Crystal	Space group	Case	Theory	Remark	Result	observed
V6Pd3NiAg2	C2/m	-	DFT (r2SCAN)	-	density ρ 8.940 g/cm3; avg. NN distance rNN 2.548 angstrom; cell length a 9.565 angstrom; cell length b 5.285 angstrom; unit-cell parameter c 6.617 angstrom; lattice angle β of the conventional cell 93.00 deg	-
Au4Al	I4/m	-	DFT (PBEsol)	-	calculated band gap 0.00 eV	Au4Al (cubic): band gap = 0 eV (metallic, no gap)
V4Al5	I4/mmm	(001) surface, 5.3 Å film	v2-sregTM	-	calculated band gap 0.00 eV	-
PdTaF6	C2/m	-	DFT (r2SCAN)	doubtful: it includes the strain energy of another functional's geometry	formation enthalpy -2.71 eV/atom	-
Ca3MoO6	R-3	-	DFT (PBEsol)	-	volume 13.7 Å³/atom	-
BaAg2SnSe3Te	P1	substitutional Al impurity at the Sn site, 1 in 4	hybrid DFT (HSE06)	-	calculated maximum bandgap in the neighbourhood of the Fermi energy 0.831 eV; calculated HOMO-LUMO energy gap ΔEHL 0.000 eV	-
VMo2	P21/m	(010) surface, 10.9 Å film	rMS-RPBEl	-	electronic density of states near the Fermi level (within about 0.2 eV) 0.859 states/eV per atom	-
Y2MnSe3S	R-3m	-	DFT (r2SCAN)	-	magnetic moment 0.71 μB/atom	-
Hf3MnIr2	P4/mmm	(110) surface, 4.6 Å film	DFT (PBEsol)	-	largest on-site spin moment 2.171 μB	-
W3Mo2S7Se3	Cm	sheet, 1 layer	rVV10	doubtful	harmonic mean of the directional hole effective masses 0.530 m_0	-
RbNaPtC6N6	P312	-	SevenNet-l3i5+D3(BJ) (machine-learned potential)	-	formation enthalpy -0.01 eV/atom	-
Sc6RuCo	I4/mmm	(100) surface, 6.7 Å film	MACE-MPA-0 (machine-learned potential)	-	specific surface energy 1.19 J/m²	-
lithium aluminum selenide	Pna21	-	DFT (PBEsol)	-	calculated maximum bandgap in the neighbourhood of the Fermi energy 3.054 eV; calculated HOMO-LUMO energy gap ΔEHL 3.054 eV	band gap = 3.6 eV (powder, optical band gap)
Rh4Sn3Sb	Pm	-	hybrid DFT (HSE06)	-	electronic density of states near the Fermi level (within about 0.4 eV) 0.333 states/eV per atom	-
ZnMnSiO5	P-1	neutral missing Si atom, 32-atom cell, from the pure elements	hybrid DFT (HSE06)	not the ground state; doubtful: it includes the strain energy of another functional's geometry	formation energy 14.64 eV	-
Ga3P2As	P3m1	Si substituting for Ga (site 4 of 6), 1 in 18	DFT (r2SCAN)	-	ΔE_sub 1.73 eV	-
LaCoSb2	P4/nmm	-	DFT (r2SCAN)	-	cell length a 4.430 angstrom; unit-cell parameter c 10.08 angstrom; density ρ 7.410 g/cm3; avg. NN distance rNN 2.875 angstrom; separation of the closest pair of atoms 2.550 angstrom	-
Zn2Si2PSb3	C2	-	DFT (PBEsol)	-	formation enthalpy -0.01 eV/atom	-
SrLa5In4	P4/mmm	-	DFT (r2SCAN)	-	electronic density of states near the Fermi level (within about 0.2 eV) 0.795 states/eV per atom	-
YSc2Al6	P6/mmm	(10-10) surface, 13.4 Å film	DFT (r2SCAN)	-	calculated band gap 0.00 eV	-
Zn3BiI3	Pm	-	DFT (PBEsol)	doubtful: the gap is so narrow that the bands may be inverted	effective mass of electrons 0.06 m_0	-
Ge5Si3C6	P1	neutral Ge interstitial, 28-atom cell	DFT (r2SCAN)	-	electronic density of states near the Fermi level (within about 0.4 eV) 0.092 states/eV per atom	-
Hf2SSe3	-	freestanding sheet	DFT (r2SCAN)	-	valence band maximum below the vacuum level 6.05 eV	-
BaAgSb	-	thin film exposing the (100) face, about 7 Å thick (on the ordered crystal's own axes)	HISS	-	work function φ 3.42 eV	-